Calculated properties

compound	space group	case	functional	result	experimental value
(110) Cs₂NaInCl₆ surface	Fm-3m	11.1 Å film	DFT-PBEsol	surface formation energy 0.20 J/m^2	-
ZrSiC₂	P3m1	-	r2SCAN+SOC	calculated electronic band gap 0.93 eV	-
MgHgZnTe3	P3m1	(11-20) surface, 4.5 Å film	HSE06@PBE	EA 3.12 eV	-
V₂NbB₃	P-3m1	-	MACE-MPA-0 (machine-learned potential)	enthalpy of formation -0.46 eV atom⁻¹	-
(110) chalcopyrite AgInSe₂ surface	-	8.6 Å film	DFT-PBEsol	EA 4.55 eV	-
3R-MoSe₂	R3m	isolated sheet, 1 layer	HSE06@PBE	ionization potential (IP) 5.44 eV	-
KNi₂Se₂	I4/mmm	-	DFT (LDA)	calculated electronic band gap 0.00 eV	band gap = 0 eV (metallic, no gap)
CdCl₂	R-3m	-	PET-MAD-S 1.6+D3(BJ) (machine-learned potential)	atomic volume 24.7 Å³/atom	volume = 24.94 Å³/atom (diffraction)